Simulation summary

At the r²SCAN+D3(BJ) level, BeLiAs (P4/nmm) shows a volume of 14.1 Å³/atom. In the lab, BeLiAs (P4/nmm) shows a volume of 14.57 Å³/atom (diffraction).
According to r2SCAN meta-GGA, ZnHg<sub>2</sub>PbS<sub>4</sub> (R3m) has a mean electron mass of 0.16 m_e.
According to PET-OMAD-S (machine-learned potential), SnPb2SSe2 (P-3m1) has a lowest optical phonon at the zone centre (negative if imaginary) of 43.80 cm⁻¹.
At the DFT (PBEsol) level, RbKZn2As2 (P-3m1) shows a volume of 26.6 Å³/atom.
According to HSE06 hybrid DFT, TaVNi6 (Cmmm) has a density of states within about 0.2 eV of the Fermi level of 0.322 states/eV per atom.
At the DFT (PBEsol) level, Cu<sub>2</sub>Ti (Cmcm) shows a volume of 12.8 Å³/atom.
At the r2SCAN meta-GGA level, AgCoCaGe<sub>2</sub> (F222) shows a density of states within about 0.4 eV of the Fermi level of 0.432 states/eV per atom, a spin polarisation near the Fermi level of -16.85 % and a largest spin moment on one atom of 1.730 μB.
At the rSCAN level, L21 SnNi<sub>2</sub>V (remark: doubtful: it includes the strain energy of another functional's geometry) shows an energy of formation of -0.13 eV/atom.
According to HSE06 hybrid DFT, ZnCuHfMg (F-43m) (remark: doubtful: it includes the strain energy of another functional's geometry) has an energy of formation of -0.13 eV/atom.
At the rigid-ion Morse (force field) level, antifluorite dilithium oxide (+1.5% uniaxial strain along [001]) shows a volume of 8.3 Å³/atom. Experiment gives unstrained Li2O (Fm-3m) a volume of 8.22 Å³/atom (diffraction).
According to DD-r²SCANH, Ruddlesden-Popper distrontium titanate has a calculated smallest direct gap of 4.478 eV.
According to DFT (PBEsol), Al<sub>2</sub>In<sub>2</sub>AsSb<sub>3</sub> (P-4m2) has an energy of formation of -0.12 eV/atom.
At the r2SCAN meta-GGA level, WZ aluminium arsenide (-2.4% uniaxial strain along [0001]) (remark: without LO-TO splitting) shows a top optical phonon of 376 cm-1. Measurements on unstrained AlAs (zinc blende, F-43m) find a highest zone-centre phonon of 363 cm⁻¹ (Raman).
According to HSE06 hybrid DFT, Ag<sub>2</sub>Y<sub>3</sub>La (P4/mmm) has a calculated band gap of 0.00 eV.
At the DFT-LDA level, SiGeS<sub>2</sub>Se<sub>2</sub> (P2<sub>1</sub>) shows a hole mass (harmonic mean over directions) of 1.115 m_e and an energy of mixing from SiSSe and GeSSe in the P21/c structure of 0.278 meV/atom.
At the HSE06 hybrid DFT level, Al<sub>2</sub>Ga<sub>2</sub>N<sub>3</sub>As (Cmm2) shows a lowest optical phonon at the zone centre (negative if imaginary) of 139.6 cm⁻¹.
At the r2SCAN meta-GGA level, cubic Ca2Sn (Fm-3m) shows a calculated smallest direct gap of 0.975 eV. When Ca2Sn (Pnma) is measured, the band gap is 0.9 eV (298 K).
According to DFT (PBEsol), Sb<sub>2</sub>SO<sub>6</sub> (C2/c) (-0.75% biaxial strain in the (010) plane) (remark: without LO-TO splitting) has a top optical phonon of 1122 cm-1.
At the rev-vdW-DF2 level, GaInSSe (R3m) (-3% biaxial strain in the (0001) plane) shows a volume of 24.5 Å³/atom.
According to r2SCAN meta-GGA, Ca<sub>2</sub>Nb<sub>2</sub>O<sub>7</sub> (calcium pyroniobate) (Cmc2<sub>1</sub>) (remark: without LO-TO splitting) has a top optical phonon of 887 cm-1.
According to MACE-MPA-0 (machine-learned potential), Mg<sub>5</sub>Zr (P2/m) has a highest zone-centre vibration of the computed cell of 232.7 cm⁻¹.
At the r2SCAN meta-GGA level, La<sub>2</sub>B<sub>2</sub>O<sub>4</sub>SeS (Cm) (remark: without LO-TO splitting) shows a top optical phonon of 1476 cm-1.
At the DFT (PBEsol) level, ordered K1.5Rb0.5AgBi (Pm) shows a volume of 35.6 Å³/atom.
At the r²SCAN+SOC level, SnHgCu<sub>2</sub>Se<sub>3</sub>Te (Cm) shows a volume of 26.0 Å³/atom.